First-principles data

According to r2SCAN+rVV10, ScMnGe (P4/nmm, #129) has an electronic density of states near the Fermi level (within about 0.2 eV) of 0.490 states/eV per atom, a DOS spin polarization near E_F of -51.81 % and a largest atomic spin magnetic moment of 3.888 Bohr magnetons.
According to SG4, Cs2CeBr6 (P-3m1, #164) has a Hill shear modulus of 3.99 GPa, a polycrystalline Young's modulus (Hill) of 10.29 GPa, a C11 of 19.05 GPa, a C12 of 6.17 GPa and a C13 of 3.31 GPa.
According to HSE06, YMnPtP2 (I-4m2) has an electronic density of states near the Fermi level (within about 0.2 eV) of 0.263 states/eV per atom.
According to r2SCAN, RuO2 (P42/mnm) (+0.5% biaxial strain in the (110) plane) has a computed band-gap energy of 0.00 eV. In the lab, unstrained RuO2 (rutile, P42/mnm) shows a band gap of 0 eV (metallic, no gap).
According to r2SCAN+SOC, Au8In2SnPbSb4 (Cmmm, #65) (under +4.5% shear between [100] and [010]) has an electronic density of states near the Fermi level (within about 0.4 eV) of 0.410 states/eV per atom.
At the HSE06 level, Fe13Ge3 (Pm-3m, #221) ((001) biaxial strain, ε = +0.75%) shows an electronic density of states near the Fermi level (within about 0.4 eV) of 0.333 states/eV per atom, a DOS spin polarization near E_F of -28.76 % and a largest atomic spin magnetic moment of 3.043 Bohr magnetons.
At the WC level, Cd6LaSc (P4/mmm) shows an electronic density of states near the Fermi level (within about 0.2 eV) of 0.363 states/eV per atom.
According to PBEsol+SOC, L12-ordered Fe3Pt (all spins aligned parallel) has a net magnetization of 2.01 μ_B/atom. When Fe0.75Pt0.25 (Pm-3m) is measured, the saturation moment per atom is 2.15 μB.
At the PET-MAD-S 1.6 (machine-learned potential) level, HfIrIn5 (P4/mmm, #123) shows an average volume per atom of 21.7 Å^3/atom.
According to r2SCAN, PtZr3S6Se2 (R-3m, #166) has an average volume per atom of 23.4 Å^3/atom.
At the PBEsol level, PbH4O2Br2 (C2/m) shows an average volume per atom of 20.5 Å^3/atom.
At the PBEsol level, CdHg3S2Te2 (R3m) (-1% uniaxial strain along [1-100]) shows an elastic strain energy of 0.272 meV/atom and a stress along the uniaxial loading direction (positive for tension) of -0.326 GPa.
According to TPSS, Zr3TaGe2 (P-3m1, #164) has an electronic density of states near the Fermi level (within about 0.2 eV) of 0.599 states/eV per atom.
At the rVV10 level, C2N2Se3 (Pnma) (at 1 GPa) shows a computed min. direct gap of 1.653 eV.
At the r2SCAN level, Sr4In2Cu6Sn3Ge5 (Fmm2, #42) shows an electronic density of states near the Fermi level (within about 0.4 eV) of 0.275 states/eV per atom.
According to HSE06, MnFe4Al3 (P4/mmm, #123) (-2% [001] uniaxial strain) has an average volume per atom of 14.2 Å^3/atom.
According to HSE06+SOC, Rb2UBr6 (Fm-3m, #225) has a largest atomic spin magnetic moment of 1.566 Bohr magnetons and a largest magnitude of the atomic orbital moment μ_L of 3.659 Bohr magnetons.
At the r2SCAN-L level, Sc4H11F (Cm, #8) (remark: doubtful: it includes the strain energy of another functional's geometry) shows a ΔH_f of -0.84 eV atom⁻¹.
At the r2SCAN level, Cu3ZnAl2 (Imma, #74) (-3.6% (001) biaxial strain, out-of-plane dimension fixed) shows an avg. NN distance r_NN of 2.450 Å, a minimum distance from Zn to its nearest neighbors of 2.467 Å and a largest Zn–ligand distance in the first coordination shell of 2.532 Å.
According to LDA, Ca2RhPt3 (R-3m) has an electronic density of states near the Fermi level (within about 0.2 eV) of 0.387 states/eV per atom.
At the r2SCAN level, CsCoS2 (Immm, #71) shows a ΔH_f of -0.87 eV atom⁻¹.
At the r2SCAN level, V2Co3Ni3 (Pmmm, #47) (remark: doubtful) shows an average volume per atom of 10.9 Å^3/atom.
According to PET-OMAD-S (machine-learned potential), Be4Mg2SeTe5 (Cm) has a bulk modulus B_0 of 50 GPa.
At the PET-OMat-S (machine-learned potential) level, ZnCN2 (P63/mmc) shows a C44 of 13.51 GPa and a ν (Hill average) of 0.355.